Crystal & Symmetry & System & Method & Remark & Magnetic moment [μB/atom] & expt. \\
\hline
FeRh$_3$Al$_2$ & P4/mmm, #123 & (101)-oriented surface, 11.2 Å thick layer & DFT-PBEsol & - & 0.71 & - \\
Mn5FeCo6 & Cmmm & (010) surface, 11.9 Å film & HISS & - & 2.67 & - \\
Nb2Fe & I4/mmm & (100) surface, 7.8 Å film & DFT (r2SCAN) & - & 0.62 & - \\
RuNbO$_4$ & I4$_1$md, #109 & (110)-oriented surface, 4.8 Å thick layer & DFT (r2SCAN) & - & 0.17 & - \\
LuVO$_3$ perovskite & - & (001)-oriented surface, 7.7 Å thick layer & hybrid DFT (HSE06) & - & 0.40 & - \\
Fe$_3$Pt & I4/mmm, #139 & - & DFT (r2SCAN) & - & 2.33 & Fe0.75Pt0.25 (Pm-3m): saturation moment per atom 2.15 μB \\
Mn$_2$Pd$_6$Ag & C2/m, #12 & (100)-oriented surface, 16.4 Å thick layer & DFT (r2SCAN) & not the ground state & 1.09 & - \\
UPt & R-3m, #166 & (11-20)-oriented surface, 8.5 Å thick layer & DFT-PBEsol & - & 0.74 & - \\
Mg$_2$ZnCoF$_8$ & P-1, #2 & - & DFT (LDA) & - & 0.25 & - \\
MnAsSe & P2$_1$/c, #14 & (001)-oriented surface, 5.3 Å thick layer & hybrid DFT (HSE06) & - & 1.07 & - \\
Co$_5$Pt$_6$Cu & - & thin (010)-oriented layer, approximately 11 Å in thickness, {110}-oriented in the parent tetragonal frame, iron in place of the outermost cobalt & DFT-PBEsol & - & 1.17 & - \\
V$_2$GeO$_6$ & C2/m, #12 & (100)-oriented surface, 20.6 Å thick layer & hybrid DFT (HSE06) & - & 0.22 & - \\
Ni$_8$P & I4/mmm, #139 & (101)-oriented surface, 9.4 Å thick layer & HSE12s & doubtful: the cells may be in different spin or electronic states, so their differences needn't come from the stated change & 0.79 & - \\
FeWO$_4$Cl & P4/nmm, #129 & two-dimensional structure, 2 layers thick & rVV10 & not the ground state & 0.71 & - \\
MnFeGe & Pnma, #62 & - & vdW-DF-cx & - & 1.61 & - \\
Mn$_3$Ga$_2$Al & Cmmm, #65 & (010)-oriented surface, 11.4 Å thick layer & DFT (LDA) & - & 1.35 & - \\
Co$_3$Ge$_2$ & R-3m, #166 & (10-11)-oriented surface, 16.6 Å thick layer & DFT (r2SCAN) & - & 0.70 & - \\
V2Pt3Se5Te5 & Cm & sheet, 2 layers & HSE06+D3(BJ) & - & 0.14 & - \\
Mg$_6$MnGa$_2$ & P-62m, #189 & (10-10)-oriented surface, 20.8 Å thick layer & vdW-DF-cx & not the ground state & 0.36 & - \\
UO$_2$Cl & - & two-dimensional structure & TASK & - & 0.25 & - \\
Co2PtAl3 & - & (110) film, about 8 Å thick (on the ordered crystal's own axes), with Ru for the outermost Al & DFT (r2SCAN) & - & 0.94 & - \\
PrCo2Si2 & No. 139 & - & LDA+U & - & 0.15 & - \\
NiGaO$_3$ & - & thin (001)-oriented layer, ~9 Å slab cut parallel to {0001} of the hexagonal parent structure, with Al occupying the outermost Ga sites & DFT-PBEsol & - & 0.20 & - \\
Rh3Co7 & Amm2 & - & hybrid DFT (HSE06) & - & 1.60 & - \\
Rb2NaCrF6 & Fm-3m & (110) surface, 8.9 Å film & DFT-PBEsol & - & 0.30 & - \\
Fe$_5$CoNi$_4$ & - & thin (110)-oriented layer, t$_{film}$ ≈ 8 Å, surface ∥ parent {310}_tet & DFT (r2SCAN) & - & 1.98 & - \\
FeTeO$_3$F & P2$_1$/c, #14 & (001)-oriented surface, 6.2 Å thick layer & DFT-PBEsol & not the ground state & 0.83 & - \\
CoPt$_2$Cu$_4$ & Immm, #71 & (010)-oriented surface, 5.4 Å thick layer & DFT (r2SCAN) & - & 0.32 & - \\
CsFe2SbP & Cmcm & - & HISS & - & 1.00 & - \\
KNaMnH$_6$ & F-43m, #216 & - & LDA (VWN) & - & 0.33 & - \\
Mn$_2$VCo$_4$Ga & Amm2, #38 & - & DFT (r2SCAN) & doubtful & 1.25 & - \\
RuCoNi2 & R-3m & - & mTASK & - & 1.03 & - \\